{"compound": "Ca-Mg-In compound Ca₃Mg₃In₂", "space_group": "P6̄2m, #189", "method": "PET-OMAD-S (machine-learned potential)", "ΔEf [eV/atom]": -0.23}
{"compound": "CsRbInGaO₄", "space_group": "I4̄, #82", "method": "DFT (PBEsol)", "volume per atom [Å^3/atom]": 18.4}
{"compound": "Sc-Cu-Ga compound Sc₂CuGa₃", "space_group": "P3m1, #156", "method": "vdW-DF2", "ΔEf [eV/atom]": -0.44}
{"compound": "BCT-zinc oxide", "method": "DD-PBE0", "calculated min. direct gap [eV]": 2.550, "observed": "ZnO (P63mc): band gap 3.37 eV (powder, 10 K, photoluminescence)"}
{"compound": "NaBaTeF", "space_group": "P4/nmm, #129", "method": "DFT (PBEsol)", "static εr": 11.3}
{"compound": "InAl₄P₄Sb", "space_group": "R3m, #160", "method": "HSE06 hybrid DFT", "calculated min. direct gap [eV]": 1.471}
{"compound": "magnesium zinc silicide (MgZnSi)", "space_group": "F4̄3m, #216", "method": "HSE06 hybrid DFT", "volume per atom [Å^3/atom]": 18.9}
{"compound": "Ca₂SnO₄ (calcium orthostannate)", "space_group": "Pnma, #62", "method": "DFT (PBEsol)", "static εr": 9.4}